Computed values

Co3 Cu10 Ni1 [C2, No. 5] was studied in DFT (r2SCAN), where its atomic volume equals 11.4 A^3/atom. Mg1 P2 Pb1 [I-42d, No. 122] was studied in PET-OMat-S+D3(BJ) (machine-learned potential), where its atomic volume equals 26.1 A^3/atom. Within r2SCAN+D3(BJ), BrCl [Cmcm] is found to have an atomic volume of 28.7 A^3/atom. Within hybrid DFT (HSE06), N1 Ti2 V2 [P4/mmm, No. 123] is found to have an atomic volume of 12.9 A^3/atom. Al2 Ba1 Ge2 [I4/mmm, No. 139] was studied in DFT (PBEsol), where its atomic volume equals 22.7 A^3/atom. Experimentally, Al2 Ba1 Ge2 (I4/mmm) has a volume of 23.56 Å³/atom (diffraction). Within EAM (force field), Au4 Co1 Fe1 [Pm, No. 6] (remark: doubtful: it relaxed to a cell whose proportions differ from the given one's by over 8%) is found to have an atomic volume of 15.0 A^3/atom. Li4ScIn3Te8 [C2/m] was studied in PET-OMAD-S (machine-learned potential), where its atomic volume equals 26.1 A^3/atom. Ba1 Co1 La2 [P-3m1, No. 164] was studied in PET-OMat-S (machine-learned potential), where its atomic volume equals 37.5 A^3/atom.